In experiments on SrCu5 (P6/mmm), the volume is 16.21 Å³/atom (diffraction). CaCu5-type SrCu5 was studied in r²SCAN, where its volume equals 15.7 Å³ per atom.
Within HSE06, NbMoO5 (space group P-1, triclinic) is found to have a theoretical band gap of 1.61 eV.
Within r²SCAN, CaRuGe (space group Pnma) is found to have a density of 6.30 g/cm³, a cohesive energy of 4.57 eV/atom and a states at Fermi level of 0.524 per eV per atom.
CsCdSb (space group P-6m2, hexagonal) (temperature: 300) was studied in Boltzmann equation in PET-MAD, on a structure that the potential relaxed and DFT didn't, where its share of the lattice thermal conductivity that is tunnelling between modes at 300 K by the Boltzmann equation in a learned potential equals 1 %, its share of the heat-carrying phonons' scattering that is by four-phonon collisions at 300 K by the Boltzmann equation in a learned potential equals 21 % and its free path beyond which half of the heat is carried at 300 K by the Boltzmann equation in a learned potential equals 21.8 nm.
Within PBE, Th4Pd5Bi (space group Immm, orthorhombic) is found to have a volume of 24.3 Å³ per atom.
CuVF8 (space group P-1) was studied in r²SCAN+U, where its volume equals 13.0 Å³ per atom.
PdTeS (space group P3m1, trigonal) was studied in r²SCAN+rVV10, where its volume equals 20.4 Å³ per atom.
Cs2Rb2BiH (space group Cmc21, orthorhombic) (gap: HSE06, wavelength: 589, thickness: 500) was studied in r²SCAN+rVV10, where its theoretical Kane energy of the transition across the least direct gap equals 1.11 eV.
Within r²SCAN+rVV10, Rb3LiPb2O6 (space group C2/m, monoclinic) is found to have a bulk modulus of 76 GPa.
Within PBE, Zr2TiO3 (space group P-62m, hexagonal) is found to have a shear modulus of 118 GPa and a Young's modulus of 298 GPa.
EuYON (space group P4/mmm, tetragonal) was studied in r²SCAN, where its theoretical band gap equals 0.00 eV.
LiPd2Al (space group Fm-3m, cubic) was studied in r²SCAN, where its theoretical band gap equals 0.00 eV.
NaMn4O8 (space group P42/m, tetragonal) was studied in HSE06, where its volume equals 10.6 Å³ per atom.
When LiCoPO4 (Pnma) is measured, the optical gap is 4.6 eV (powder, main absorption edge in diffuse reflectance). Within r²SCAN+U, LiCoPO4 (space group Pc) is found to have a theoretical band gap of 4.11 eV.
Within r²SCAN+U, BiCrTeO6 (space group P-31c, trigonal) is found to have a volume of 12.9 Å³ per atom.
Tl2MgO4 (space group P4122, tetragonal) (gap: HSE06, wavelength: 808, thickness: 500) was studied in r²SCAN with independent particles and HSE06's gap, where absorption reaches 1 per μm (remark: 0.53 eV above the gap), where its photon energy at which absorption reaches 1 per μm equals 1.63 eV.